Calculated properties

DFT (PBEsol) predicts that In4As3Sb (space group Amm2) has a mass per unit volume of 5.608 g/cc, an average nearest-neighbour interatomic distance of 2.660 angstrom, an a-axis lattice constant of 4.384 angstrom, a cell length b of 8.778 angstrom, a length of lattice vector c of 12.40 angstrom and a ⟨dNN⟩ (In site, 4-fold coordination) of 2.687 angstrom. DFT (LDA) predicts that RuSi2 (space group Fm-3m) has an atomic volume of 14.7 A^3/atom. DFT (PBEsol) gives orthorhombic FeS2 a theoretical direct gap Eg,dir of 1.142 eV. PW91 predicts that rhombohedral LaFeO3 has a theoretical direct gap Eg,dir of 0.674 eV. DFT (PBEsol) predicts that AuZn (space group Pm-3m) (same cell size and shape as CuZn) has an elastic modulus C44 of 160.0 GPa and a VRH Poisson's ratio of 0.419. MS2 predicts that a freestanding sheet of MoTe2 (both in-plane lattice constants changed by -0.5%) has an electron affinity (EA) of 3.71 eV. DFT (PBEsol) gives PbZrO3 (space group P4mm) (+1.2% biaxial strain parallel to (100)) an electron effective mass m* of 0.33 m_0. MACE-MPA-0 (machine-learned potential) predicts that Zn3PSb (space group Pmm2) (-1.2% biaxial strain parallel to (001)) has an E_strained − E_unstrained of 1.024 meV/atom and a mean in-plane normal stress in the tension-positive convention of -0.636 GPa. DFT (PBEsol) gives Li2PtGa (space group F-43m) (-3% biaxial strain parallel to (110)) an atomic volume of 13.1 A^3/atom. Measurements on unstrained Li2PtGa (F-43m) find a volume of 13.97 Å³/atom (diffraction). PET-MAD-S 1.6+D3(BJ) (machine-learned potential) gives HfTiO4 (space group P21/m) (at p = 3 GPa) an atomic volume of 10.5 A^3/atom. AM05 gives InAlN2 (space group P3m1) an electron effective mass m* of 0.14 m_0. DFT (PBE) predicts that HfTiFe2H2 (space group Amm2) (-0.8% biaxial strain in the (001) plane) (remark: doubtful) has a largest on-site spin moment of 0.266 μB. r²SCAN+D3(BJ)-ATM predicts that ScIn2AlN4 (space group Fmmm) has an energy relative to the Pmmm ordering of -31.46 meV/atom. HSE06@PBE gives Ga2AlN3 (space group I-4m2) (applied [100]–[001] shear of +3%) a theoretical direct gap Eg,dir of 3.679 eV. In the lab, Ga2AlN3 (alloy, P63mc) shows a band gap of 4.09 eV (film, photoluminescence peak). MACE-MPA-0 (machine-learned potential) predicts that alpha-cristobalite SiO2 (space group P41212) has an energy per atom referenced to the P6222 structure of -12.19 meV/atom. PET-OMAD-S (machine-learned potential) predicts that K2TiWO6 (space group R3m) has a lowest ω_opt(Γ) (< 0 if imaginary) of 155.1 cm-1. PBE+D3(BJ) gives Si2CN4 (space group Aea2) an atomic volume of 13.1 A^3/atom. r²SCAN+D3(BJ) predicts that HgZnSeTe (space group Pmm2) (remark: doubtful: the gap is so narrow that the bands may be crossed or inverted) has a theoretical direct gap Eg,dir of 0.054 eV. PET-OMat-S (machine-learned potential) gives MgAl4 (space group R-3m) an elastic modulus C44 of 31.02 GPa. MACE-MPA-0 (machine-learned potential) gives Na5CoSO2 (space group P4/mmm) (-1.5% biaxial strain parallel to (001)) an E_strained − E_unstrained of 1.952 meV/atom and a mean in-plane normal stress in the tension-positive convention of -1.089 GPa. HSE03 gives cubic perovskite CsMgF3 a theoretical direct gap Eg,dir of 8.760 eV. DFT (PBEsol) gives Ni3Ag4 (space group I4/mmm) a mass per unit volume of 10.35 g/cc, an average nearest-neighbour interatomic distance of 2.570 angstrom, an a-axis lattice constant of 2.761 angstrom, a length of lattice vector c of 25.56 angstrom and a ⟨dNN⟩ (Ag site, 12-fold coordination) of 2.768 angstrom. PET-OMat-S (machine-learned potential) predicts that kotulskite (PdTe) (space group P63/mmc) has an atomic volume of 22.0 A^3/atom. In experiments on PdTe (P63/mmc), the volume is 21.17 Å³/atom (diffraction). DFT (PBE) gives a freestanding sheet of GeSb2Te4 (uniaxial strain of +1% parallel to the shortest primitive vector) a VBM depth below vacuum of 4.95 eV.